DFT results

Formula  Space group  System  experiment  Theory  Remark  Result
ThAu$_{2}$Hg  No. 59  -  -  r²SCAN  -  density 15.22 g/cm³; energy above competing phases -17 meV/atom; cohesive energy 3.91 eV/atom; states at Fermi level 0.46 per eV per atom
Hf$_{2}$Br$_{6}$Cl  No. 12  -  -  vdW-DF-cx  -  net magnetic moment 0.0 μB per atom
ErOsSi  No. 129  -  -  r²SCAN  -  volume 19 Å³ per atom
4H polytype of SiC containing 10^18.34 Al dopant atoms/cm³ after growth at 1500 °C with anion share 1  -  -  -  HSE06 defect energies in mass action  -  log10 of the holes per cm³ 17.29; log10 of the compensating charge per cm³ 12.67; supersaturation -0.628 eV
GdPt  No. 62  compare: elements  volume = 22.25 Å³/atom (diffraction), formation enthalpy = -218.6 kJ/mol, or -1.133 eV/atom (powder, direct synthesis calorimetry)  GGA-PBEsol  -  volume in PBEsol 21.87 Å³ per atom; formation energy in PBEsol -1.181 eV per atom; largest moment on an atom in PBEsol 6.96 μB
ThCo$_{3}$  No. 12  -  -  r²SCAN  -  volume 15 Å³ per atom
B-doped diamond (C) with a dopant concentration of 10^20.38 cm⁻³, annealed at 575 °C after growth at 1700 °C and a hydrogen pressure of 10^−3 bar  -  -  -  VASP (PBEsol with hybrid band edges)  hydrogen from H2 or its compound with the anion, whichever gives it the lower chemical potential  log10 of the holes per cm³ 19.12; log10 of the solubility per cm³ 19.76; supersaturation 0.472 eV
KZr$_{4}$Se$_{5}$  No. 194  -  -  r²SCAN  -  net magnetic moment 0.1 μB per atom
Ba$_{5}$Si$_{3}$  No. 140  -  Ba5Si3 (P4/ncc): volume = 36.77 Å³/atom (diffraction)  r2SCAN+rVV10  -  volume 37 Å³ per atom
RhPtSb  No. 62  -  -  GGA-PBEsol  -  density 13.84 g/cm³; states at Fermi level 0.30 per eV per atom
ScZr2Po6  P-31m  (0001) surface  -  r2SCAN+rVV10  -  work function 5.1 eV
GdCo2Ni2B  Cmm2  -  -  r²SCAN  -  formation energy -0.3 eV per atom
IrPtSn$_{2}$  No. 164  -  -  GGA-PBE  -  volume 20 Å³ per atom
BiScGeTe$_{4}$  No. 11  -  -  r2SCAN+rVV10  -  volume 32 Å³ per atom
BaIr2  Fd-3m  (111) surface, another cut  -  r²SCAN  -  surface energy 0.8 J/m²
Na$_{2}$Ca$_{2}$Ta$_{3}$O$_{10}$  No. 139  -  -  r²SCAN  -  formation energy -3.0 eV per atom
CsLiPt$_{3}$Ga$_{2}$  No. 115  -  -  GGA-PBE  -  formation energy -0.5 eV per atom
CsYNi$_{4}$As$_{4}$  No. 123  -  -  r²SCAN  -  volume 19 Å³ per atom
Zr in siliceous STF zeolite containing 0 Ge  -  -  -  r2SCAN-D4  -  binding of H2O 96.7 kJ/mol; binding of CH3CN 119 kJ/mol; density 1.78 g/cm³; largest sphere that passes 4.7 Å
GaN grown in a hydrogen ambient (10^−1 bar, 1400 °C, anion share 1) with Mg at a doping level of 10^16.5 cm⁻³ and given a post-growth anneal at 800 °C  -  -  -  Ours   (r2SCAN)  hydrogen from H2 or its compound with the anion, whichever gives it the lower chemical potential  Fermi level at 300 K 0.230 eV
SmLu$_{2}$Pd$_{2}$  No. 148  compare: mixture  -  RPBE  4f levels left out  volume in RPBE 24.85 Å³ per atom; formation energy in RPBE -0.687 eV per atom
Ag(100)|NiO|NiO|NiO at +1% strain  -  -  -  Ours   (PBE)  -  work function 4.23 eV; ordering energy 149 meV; film's stress 5.73 N/m; work of separation 0.908 J/m²
Cu$_{2}$HfBr$_{6}$  No. 12  (010)-oriented surface  -  rev-vdW-DF2  -  ionization potential 6.2 eV
Cs3BN2  I4/mmm  -  -  r2SCAN+rVV10  -  density 4.74 g/cm³; energy above competing phases 52 meV/atom; cohesive energy 3.57 eV/atom